Computed values

Lu2Sc2C3 in I213, temperature: 600, bands: hse06, carriers: holes, doping: 19 by strained cells' stresses (r2SCAN) → longitudinal modulus, as AMSET was given it 162 GPa
ZnCdSb2 in Pca21, No. 29 by r2SCAN → lattice thermal conductivity along c at 300 K by the Boltzmann equation in r2SCAN 1.29 W/(m K)
RuLuB2 in Pnma, No. 62 by r2SCAN → volume 11.9 Å³ per atom [measured: volume 11.93 Å³/atom (diffraction)]
CaPt3O6 in Immm by r2SCAN, quasi-harmonic to first order → mean linear thermal expansion at 300 K by r2SCAN 7.5 10⁻⁶/K, mean linear thermal expansion from 300 to 1000 K by r2SCAN 9.4 10⁻⁶/K, mean Grüneisen parameter at 300 K by r2SCAN 1.56, thermal pressure coefficient at 300 K by r2SCAN 4.35 MPa/K
Bi2MoO6 in Aea2 by HSE06 → electronic permittivity 5.21, lowest optical vibration at Γ 43 cm⁻¹, highest vibration at Γ, with the longitudinal shift 983 cm⁻¹
diarsenic pentaselenide in Cc, No. 9 by r2SCAN+rVV10 → density 4.39 g/cm³, energy above competing phases 57 meV/atom, cohesive energy 2.85 eV/atom [measured: As2Se5 (amorphous, glass): density 4.53 g/cm³]
CuZn2AlTe4 in I-4 by r2SCAN+rVV10 → energy of formation -0.46 eV per atom
LuYB2O6 in P-1, No. 2 by r2SCAN0 → volume 11.6 Å³ per atom
Fe3Co2Rh3 in R-3m by r2SCAN → energy of formation -0.15 eV per atom
C11b rhenium disilicide by r2SCAN → spin polarisation of the current, negative for the minority spin 0.00 %, lowest plasma frequency of any direction 5.37 eV, highest plasma frequency of any direction 8.19 eV, resistivity times mean free path 9.0 10⁻¹⁶ Ω m², resistivity times mean free path, along the best axis 6.1 10⁻¹⁶ Ω m², resistivity times mean free path, along the worst axis 11.8 10⁻¹⁶ Ω m²
Rb2BrCl5 in Pmn21 by r2SCAN+rVV10 → largest acousto-optic figure of merit for longitudinal sound 104.25 10⁻¹⁵ s³/kg, largest Brillouin figure n⁷p²/ρv 1585.5 10⁻⁹ m² s/kg, change of the mean refractive index with pressure 48.44 10⁻³ per GPa, largest stress-optic coefficient 94.8 per TPa
dilithium tungstate in C2/m, No. 12 by r2SCANh → theoretical least direct gap 3.75 eV, theoretical band gap with spin-orbit coupling 3.40 eV, density 5.93 g/cm³, energy above competing phases 63 meV/atom [measured: Li2WO4 (R-3): optical gap 3.5 eV (indirect allowed Tauc fit, UV-Vis Kubelka-Munk Tauc plot)]
MoSiN4 in P-6m2, No. 187 by HSE06 with spin-orbit coupling where it matters, averaged at 300 K, over all directions → mean hole mass in HSE06 0.52 mₑ
AuKS in Pnma, No. 62 by r2SCAN+rVV10 → shear modulus 6 GPa, Young's modulus 16 GPa
Al4GaP5 in Cm, No. 8 by HSE06 → theoretical band gap 2.50 eV
BePtSc in Cmcm, No. 63 by r2SCAN → energy of formation -0.92 eV per atom